DFT results

GW (G0W0@PBE) run on ordered W0.5Mo0.5Te2 (No. 187) finished: theoretical min. direct gap = 1.239 eV
PBE run on PbSiGe2 (No. 160) finished: atomic volume = 27.3 Å³ per atom
r2SCAN run on ScInGa2O6 (No. 164) finished: ΔEf = -2.47 eV/atom
PBE run on ordered FeGa1.5Al1.5 (No. 10), +1.5% equibiaxial strain in (001) finished: first-shell Fe bond distance (max.) = 2.784 angstrom, perpendicular strain ε⊥ along the (001) normal = -1.024 %
LDA run on TiSnS4 (No. 82), -1.5% [001] uniaxial strain finished: atomic volume = 23.6 Å³ per atom
PBEsol run on Ge3N4 (No. 220) finished: total (electronic + ionic) dielectric constant = 12.3 [measured: Ge3N4 (phase not stated): static permittivity 6.5 (film)]
PBE run on Heusler TiFe2Sn, +1.12% shear deformation between [001] and [110] finished: mean NN distance = 2.598 angstrom, distance from iron to the closest atom in its first coordination shell = 2.596 angstrom, first-shell Fe bond distance (max.) = 2.630 angstrom
PBEsol run on CoAgNi (P3m1), -0.75% uniaxial strain along [0001] (remark: doubtful) finished: average transverse strain = 0.169 %
PET-OMAD-S+D3(BJ) (machine-learned potential) run on ScPS2Te2 (No. 5) finished: atomic volume = 25.1 Å³ per atom
PBEsol run on Ti2NbC2N (No. 107), -4.5% [100] uniaxial strain finished: electronic density of states near the Fermi level (within about 0.2 eV) = 0.325 states/eV per atom, strain energy = 33.47 meV/atom, uniaxial stress σ (positive in tension) = -23.83 GPa
PBEsol run on B2 HfRu (Pm-3m) finished: theoretical band gap = 0.00 eV
PET-OMAD-S (machine-learned potential) run on TaVC2 (No. 123), lattice parameters set to TaNbC2 values finished: Voigt–Reuss–Hill shear modulus = 140.9 GPa, VRH-averaged elastic modulus E = 344.3 GPa, elastic stiffness constant C11 = 398.7 GPa, elastic stiffness constant C12 = 123.9 GPa, elastic stiffness constant C13 = 97.40 GPa, elastic stiffness constant C33 = 417.6 GPa
SCAN run on RuNbN2 (No. 123) finished: electronic density of states near the Fermi level (within about 0.2 eV) = 0.287 states/eV per atom, average electron speed at the Fermi level = 6.236 10⁵ m/s
PBE+D3(BJ) run on ZnCu2P2 (No. 139) finished: atomic volume = 14.3 Å³ per atom
PBEsol run on 4H-C finished: wavenumber of the lowest-lying optical phonon at the Brillouin zone centre (negative if imaginary) = 388.2 1/cm, mean electronic dielectric constant ε∞ = 5.860, zero-frequency electronic refractive index (directional average) = 2.421, double refraction (ne − no) = 0.045 [measured: C (diamond, Fd-3m): refractive index 2.41 (red light); C (graphite, P63/mmc): size of the birefringence 0.5 (single crystal); C (phase not stated): electronic permittivity 5.7 (optical dielectric constant)]
PBE run on Zr3PtS8 (No. 166), -2% equibiaxial strain in (11-20) finished: orientationally averaged effective hole mass (harmonic average) = 0.577 m_0, strain energy = 4.912 meV/atom, mean biaxial stress (tension positive) = -1.690 GPa
PBE run on NaBiS2 (No. 166) finished: a-axis lattice constant = 4.069 angstrom, c-axis lattice parameter = 20.44 angstrom, calculated density = 5.034 g cm⁻³, mean NN distance = 2.878 angstrom, distance from sodium to the closest atom in its first coordination shell = 2.952 angstrom, first-shell Na bond distance (max.) = 2.952 angstrom
GFN1-xTB (tight binding) run on Ga5AlAs6 (No. 146) (remark: without LO-TO splitting) finished: ω_max(Γ) = 314 1/cm
LDA run on ordered Sr0.5Ca0.5TiO3 (No. 123) finished: atomic volume = 11.3 Å³ per atom
vdW-DF-cx run on HfSnO4 (P-4m2) finished: theoretical band gap = 1.82 eV
r2SCAN run on HfZr4VN6 (No. 6) finished: electronic density of states near the Fermi level (within about 0.4 eV) = 0.400 states/eV per atom, largest atomic spin magnetic moment = 0.039 Bohr magnetons
PBE run on face-centered cubic Ru finished: atomic volume = 13.8 Å³ per atom [measured: Ru (P63/mmc): volume 13.57 Å³/atom (diffraction)]
r²SCAN+D3(BJ) run on SnSSe (No. 186) finished: atomic volume = 24.5 Å³ per atom
PET-OMAD-S (machine-learned potential) run on TaNbWC3 (No. 156) finished: Voigt–Reuss–Hill shear modulus = 134.6 GPa, VRH-averaged elastic modulus E = 352.8 GPa, elastic stiffness constant C11 = 483.6 GPa, elastic stiffness constant C12 = 199.7 GPa, elastic stiffness constant C13 = 250.6 GPa, elastic stiffness constant C33 = 426.5 GPa
MACE-MPA-0 (machine-learned potential) run on rutile TiO2 (P42/mnm), -0.5% biaxial strain in the (001) plane finished: strain energy = 0.549 meV/atom, mean biaxial stress (tension positive) = -1.661 GPa
PW91 run on PtIr2Al6 (Pmmm), +1% biaxial strain in the (001) plane finished: electronic density of states near the Fermi level (within about 0.2 eV) = 0.407 states/eV per atom
PBEsol run on MgCdTe2 (R3m), -1% biaxial strain in the (0001) plane (remark: without LO-TO splitting) finished: ω_max(Γ) = 253 1/cm
SCAN run on ordered In0.625Ga0.375Te (No. 5) (remark: doubtful: it includes the strain energy of another functional's geometry) finished: ΔEf = -0.26 eV/atom
AM05 run on Ge3Si2C (Cm), +1.5% shear strain between [001] and [010] (remark: doubtful: the cell's symmetry or starting geometry may have kept it from a lower structure) finished: electronic density of states near the Fermi level (within about 0.4 eV) = 0.103 states/eV per atom
optB88-vdW run on ordered Sc0.5In0.5N (No. 166), -3% [0001] uniaxial strain finished: wavenumber of the lowest-lying optical phonon at the Brillouin zone centre (negative if imaginary) = 144.0 1/cm
PBE run on KNaGeF6 (F-43m) finished: atomic volume = 15.8 Å³ per atom
PBE run on Mn6Ga2CN (P4/mmm), -0.75% uniaxial strain along [001] finished: electronic density of states near the Fermi level (within about 0.2 eV) = 0.747 states/eV per atom, spin polarization near the Fermi level = -36.74 %, largest atomic spin magnetic moment = 1.324 Bohr magnetons, strain energy = 0.750 meV/atom, uniaxial stress σ (positive in tension) = -3.163 GPa